DFT results

* NdAuIn [P-62m]: r²SCAN mean atomic volume 24.3 A^3/atom; vs expt.: volume = 23.64 Å³/atom (diffraction)
* InGaS3 [R3m]: r2SCAN+rVV10 E_exf 21.8 meV Å⁻²
* LaY2SiO5N [Cmc21]: r²SCAN bulk modulus B_0 138 GPa
* Ca3Mn2(CN2)5 [C2/m]: r2SCAN+rVV10 (remark: or more) electron effective mass in the heaviest direction 50 m₀
* Y2Sc2SnSiO [P4/nmm], (001) surface: r²SCAN (remark: on (001), next to Sn and Y) energy barrier for N2 dissociation from the molecularly adsorbed state (r²SCAN) 2.25 eV, r²SCAN barrier height E_b for dissociative chemisorption of gaseous N2 1.90 eV, r2SCAN energy of N2 fragments coadsorbed on neighboring sites 0.80 eV, E_TS for N2 dissociation in r2SCAN 1.900 eV
* Ag23Hg(AsO4)7(SO4) [C2]: r²SCAN mass per unit volume 6.64 g/cm3, ΔE vs. competing phases 29 meV/atom, cohesive energy (E_coh) 3.57 eV atom⁻¹
* MoGaB [Cmcm]: r²SCAN mass per unit volume 8.41 g/cm3, cohesive energy (E_coh) 5.19 eV atom⁻¹, density of states at the Fermi energy 0.23 per eV per atom
* Tm6YP3S6 [P-31m], against: TiO2: G0W0 from r2SCAN (remark: 4f levels left out) computed E_g^G₀W₀ 1.48 eV
* tetragonal inverse spinel Zn2GeO4: HSE computed band gap 3.74 eV; vs expt.: Zn2GeO4 (R-3): band gap = 4.68 eV
* Ba4SrAs4 [Cmce], (001) facet: r²SCAN (remark: on (001), N next to Ba and Sr, H to As, Ba and Sr) energy barrier for NH3 dissociation from the molecularly adsorbed state (r²SCAN) 0.66 eV, E_TS for NH3 dissociation in r2SCAN -0.01 eV
* Mg17Zn12 [I-43m]: r²SCAN mass per unit volume 3.77 g/cm3, ΔE vs. competing phases 32 meV/atom, cohesive energy (E_coh) 1.68 eV atom⁻¹, density of states at the Fermi energy 0.32 per eV per atom
* LaPtAuSn2 [P21/m], (010) facet: r²SCAN WF 4.23 eV
* Pd9Zn9Si2 [I4mm]: r²SCAN bulk modulus B_0 148 GPa
* CsPt2Ge2 [I4/mmm]: r²SCAN magnetization M 0.00 Bohr magnetons per atom
* Li2AuSn [F-43m]: r²SCAN mean atomic volume 17.0 A^3/atom; vs expt.: volume = 16.68 Å³/atom (diffraction)
* Ir2Zn11 [I-43m]: revTPSS mean atomic volume 13.8 A^3/atom; vs expt.: volume = 14.53 Å³/atom (diffraction)
* RhPdIn2 [Fm-3m], (110) facet: r2SCAN+rVV10 WF 4.68 eV
* CsSc2Se4 [R-3m]: r2SCAN+rVV10 mass per unit volume 4.10 g/cm3, ΔE vs. competing phases 108 meV/atom, cohesive energy (E_coh) 4.56 eV atom⁻¹, density of states at the Fermi energy 0.35 per eV per atom
* Zr4Ni4SnGe3 [P-43m], (210) surface, no spin: r2SCAN+rVV10 (remark: may be polar) surface energy γ 2.48 J/m^2
* CsLi4AlAs2S [Ibam]: r2SCAN+rVV10 mean atomic volume 20.4 A^3/atom
* IrPdGa2 [Fm-3m], (331) facet: r²SCAN WF 4.70 eV
* ScZr2S [P42/n]: r²SCAN computed band gap 0.00 eV
* Ni3Pt2Ga10 [R-3m], (01-15) surface, no spin: r²SCAN surface energy γ 1.09 J/m^2
* CdAl4P4Se [R3m]: r²SCAN modulus of rigidity 41 GPa, modulus of elasticity 106 GPa
* Cs2Cd3S4 [C2]: r²SCAN magnetization M 0.00 Bohr magnetons per atom
* Cs6Pb5InBr18 [P21]: r2SCAN+rVV10 bulk modulus B_0 21 GPa
* CdBe2Se3 [Fdd2]: G0W0 from r2SCAN computed E_g^G₀W₀ 3.85 eV
* X1-Er2SiO5: r²SCAN high-frequency dielectric constant ε_∞ 3.49, frequency of the lowest-lying optic mode at the zone centre 71 cm^-1, ω_max(Γ) with LO–TO splitting 1074 cm^-1
* Cd7PdCl12F6 [P312]: HSE06+D3 enthalpy of formation -1.48 eV atom⁻¹
* ZnAl2GeAs4 [I-42m], (102) facet, slab: large: the study of adsorption in HSE06 (starting from r2SCAN's structures) E_ad of H using HSE06 -0.01 eV
* Sc3WRe5 [R-3m]: GGA-PBEsol bulk modulus B_0 234 GPa
* YCuP2S6 [P21]: r²SCAN mean atomic volume 22.6 A^3/atom